{"formula": "PtNiGe", "sg": "Pmmn", "xc": "MACE-MPA-0 (machine-learned potential)", "G_H [GPa]": 49.96, "Hill-averaged Young's modulus [GPa]": 136.9, "ν_VRH": 0.371, "aggregate compressional wave velocity V_P [km/s]": 4.371, "transverse acoustic velocity v_T in polycrystalline form [km/s]": 1.982, "elastic Debye temperature θ_D [K]": 274.7}
{"formula": "B1 YSb", "case": "(001) surface plane, d_slab = 15.5 Å", "xc": "DFT (PBE)", "mean NN distance [Å]": 3.061, "z_max − z_min of the slab's atomic positions [Å]": 12.65, "min. internuclear distance [Å]": 3.000}
{"formula": "zinc-blende BP", "case": "(110) surface plane, d_slab = 8.0 Å", "xc": "DFT (PBEsol)", "IP [eV]": 5.67}
{"formula": "Nb3V", "sg": "Fm-3m", "xc": "DFT (PBE)", "density [g cm⁻³]": 8.048, "mean NN distance [Å]": 2.806, "length of lattice vector a [Å]": 6.480, "mean nearest-neighbour (NN) distance of vanadium for a coordination number of 8 [Å]": 2.806, "mean nearest-neighbour (NN) distance of niobium for a coordination number of 8 [Å]": 2.806}
{"formula": "In2GaTe3", "sg": "P-3m1", "case": "indium-site tin, doped with 25% tin", "xc": "DFT (PBEsol)", "electronic density of states near the Fermi level (within about 0.4 eV) [states/eV per atom]": 0.410}
{"formula": "HfSnSSe3", "sg": "P3m1", "case": "neutral antisite sulfur on the hafnium sublattice, 24-atom cell, μ_i = μ_i(pure element)", "xc": "DFT (PBE)", "remark": "doubtful: it includes the strain energy of another functional's geometry", "defect formation enthalpy ΔH_f [eV]": 5.45}
{"formula": "Co3Ni", "sg": "P4/mmm", "xc": "MACE-MPA-0 (machine-learned potential)", "V/N [Å^3/atom]": 10.9}
{"formula": "CoPtGeSi", "sg": "P21", "case": "(100) surface plane, d_slab = 14.4 Å", "xc": "PET-OMat-S (machine-learned potential)", "specific surface energy [J/m²]": 0.65}
{"formula": "Cu3Au-type TiZn3", "case": "(111) surface plane, d_slab = 4.5 Å", "xc": "WC", "remark": "doubtful: it includes the strain energy of another functional's geometry", "specific surface energy [J/m²]": 1.42}
{"formula": "InGaSe2", "sg": "P-6m2", "case": "neutral antisite selenium on the gallium sublattice, 32-atom cell, μ_i = μ_i(pure element)", "xc": "DFT-LDA", "remark": "doubtful: it includes the strain energy of another functional's geometry", "defect formation enthalpy ΔH_f [eV]": 2.11}
{"formula": "KFe2S3", "sg": "Cmcm", "xc": "DFT (PBEsol)", "remark": "doubtful", "V/N [Å^3/atom]": 19.3, "observed": "volume = 22.51 Å³/atom (diffraction)"}
{"formula": "Zr2Se3S", "case": "2D form", "xc": "DFT (PBE)", "mean NN distance [Å]": 2.650, "vertical distance between the top and bottom atoms [Å]": 3.209, "length of lattice vector a [Å]": 7.539, "mean nearest-neighbour (NN) distance of sulfur for a coordination number of 3 [Å]": 2.579, "mean nearest-neighbour (NN) distance of selenium for a coordination number of 3 [Å]": 2.704}
{"formula": "WMoGeSi3", "sg": "P4mm", "xc": "DFT (PBEsol)", "length of lattice vector a [Å]": 3.225, "c lattice constant [Å]": 7.924}
{"formula": "InAl2P3", "case": "(010) slab, slab thickness ca. 12 Å, Miller indices {110} in the underlying cubic lattice, Sb substitution at the outermost P positions", "xc": "DFT (PBE)", "electron affinity [eV]": 4.12}
{"formula": "CdZn2S3", "sg": "I-4m2", "case": "Au substituting for Cd, 1 in 5", "xc": "MACE-MPA-0 (machine-learned potential)", "substitution energy [eV]": 1.73}
{"formula": "AlN", "sg": "F-43m", "case": "(110) surface plane, d_slab = 9.3 Å", "xc": "DFT (PBE)", "calculated minimum direct band gap [eV]": 2.947, "observed": "AlN (F-43m): smallest direct gap = 5.93 eV (film, spectroscopic ellipsometry)"}